DFT results

Calculations on ordered Ga0.8Al0.2As0.4Sb0.6 in Imm2 with DFT-HSE06 yield a theoretical minimum vertical band gap of 0.840 eV.
Calculations on ordered Cd0.5Hg0.5S in Pna2_1 (+1.5% (001) biaxial strain) with DD-r²SCANH+SOC yield a theoretical minimum vertical band gap of 1.505 eV.
Calculations on NiAs-type barium oxide (-3% (10-10) biaxial strain) with r²SCAN+D4 yield a theoretical minimum vertical band gap of 2.808 eV. Measurements on unstrained BaO (NaCl type, Fm-3m) find a smallest direct gap of 3.98 eV (single crystal, 2 K, direct gap at X point).
Calculations on NaBiTi2O6 in P4mm with DFT-HSE06 yield a theoretical minimum vertical band gap of 4.304 eV, a VRH shear modulus G of 32.11 GPa, a Hill Young's modulus E_H of 83.13 GPa, an E − E(C2/c) of -19.75 meV per atom, a ν (Hill average) of 0.294 and a longitudinal acoustic velocity (polycrystalline average) of 4.491 km/s. Experiment gives Na0.5Bi0.5TiO3 (alloy, R3c) an optical gap of 3.03 eV (ceramic, direct-gap Tauc plot, UV-visible Tauc plot).
With DFT-HSE06, we obtain for ordered Mg0.2Hg0.8S0.4Se0.6 in R3m a theoretical minimum vertical band gap of 0.349 eV.
Calculations on tetracyanoethylene (C6N4) in P2_1/c (pressure: 4 GPa) with HSE06+D3 yield a theoretical minimum vertical band gap of 2.785 eV.
With rev-vdW-DF2, we obtain for Se2Br in C2/m a theoretical minimum vertical band gap of 0.746 eV.
With DD-r²SCANH, we obtain for fluorite-type magnesium fluoride a theoretical minimum vertical band gap of 13.16 eV. Experimentally, MgF2 (P42/mnm) has a band gap of 12.4 eV (reflectance).
With PBEsol+D3(BJ), we obtain for ordered Mg0.25Cd0.25Hg0.5Se in Pmm2 (remark: doubtful: the gap is so narrow that the bands may be crossed or inverted) a theoretical minimum vertical band gap of 0.068 eV.
With DFT-HSE06, we obtain for CsAgS3 in C2/c (+1% (001) biaxial strain) a theoretical minimum vertical band gap of 2.784 eV, a m_h* (harmonic average over directions) of 4.239 mₑ, a ΔE vs. the undeformed cell of 0.124 meV per atom and an average in-plane stress (σ_xx + σ_yy)/2 (tensile > 0) of 0.122 GPa.
With HLE16, we obtain for MgZrSi2O7 in C2 a theoretical minimum vertical band gap of 4.828 eV.
With DFT-HSE06, we obtain for MgNb2O5 in Cmcm a theoretical minimum vertical band gap of 1.245 eV.